PtIr (P4/nmm)
functional: HSE
remark: doubtful: it includes the strain energy of another functional's geometry
E_f: 0.01 eV per atom

Ga2Ni5Co (I4/mmm)
functional: GGA-PBEsol
DOS within ~0.4 eV of E_F: 1.082 states/eV per atom
spin polarization near the Fermi level: -46.03 %
shear modulus (VRH average): 81.82 GPa
Hill Young's modulus E_H: 216.8 GPa
maximum atom-resolved spin moment: 1.245 μB
MAE (positive for easy axis): 0.085 meV per atom

Bi3Mn2 (10-11) surface (R-3c), d_slab = 8.5 Å
functional: GGA-PBEsol
DOS within ~0.2 eV of E_F: 0.702 states/eV per atom
spin polarization near the Fermi level: -36.00 %
maximum atom-resolved spin moment: 3.761 μB

MnYCsBr6 (P312)
functional: r²SCAN
V/N: 39.9 A^3/atom

Pt4BaSi4 (I4/m)
functional: HSE
computed electronic band gap: 0.00 eV

Mg4CuZn (I422)
functional: optB88-vdW
remark: doubtful
DOS within ~0.2 eV of E_F: 0.295 states/eV per atom

Al4ZnNi (110) surface (I4_1/amd), d_slab = 8.2 Å
functional: DFT-LDA
remark: doubtful: it includes the strain energy of another functional's geometry
surface energy γ: 1.53 J/m2

Al2Ru3Ta (P4/mmm)
functional: GGA-PBEsol
E_f: -0.65 eV per atom

La2NTe (100) surface (P4/nmm), d_slab = 9.4 Å
functional: r²SCAN
DOS within ~0.2 eV of E_F: 0.668 states/eV per atom

Ag2V3S6Te (P-62m), (10-10) surface, 9.4 Å film
functional: r²SCAN
surface energy γ: 1.00 J/m2

La3IrSn3Ge2 (P-62m), (10-10) surface, 13.2 Å film
functional: GGA-PBEsol
remark: doubtful: the cells may differ in a second way, such as a distortion that only some of them made, so their differences needn't come from the stated change
E_vac − E_F: 2.72 eV

Ga2Ge2O7 (P21/c)
functional: GGA-PBEsol
V/N: 12.0 A^3/atom

AlNbZrC (10-10) surface (P-3m1), d_slab = 8.3 Å
functional: r²SCAN
surface energy γ: 2.49 J/m2

WRuO5 (110) surface (Pmma), d_slab = 4.0 Å
functional: r2SCAN+rVV10
E_vac − E_F: 5.42 eV

YCu3Al2 (Cmcm), Zr substituting for Y, 1 in 4
functional: vdW-DF2
remark: doubtful: it includes the strain energy of another functional's geometry
substitutional energy: 0.94 eV

L12 Fe3Ge
functional: EV93
DOS within ~0.2 eV of E_F: 0.687 states/eV per atom
mean magnitude of the group velocity on the Fermi surface: 2.769 10⁵ m/s
spin polarization near the Fermi level: -41.46 %
maximum atom-resolved spin moment: 2.215 μB
measured: ordered moment = 2.2 μB (for Fe, magnetization and Mossbauer spectroscopy)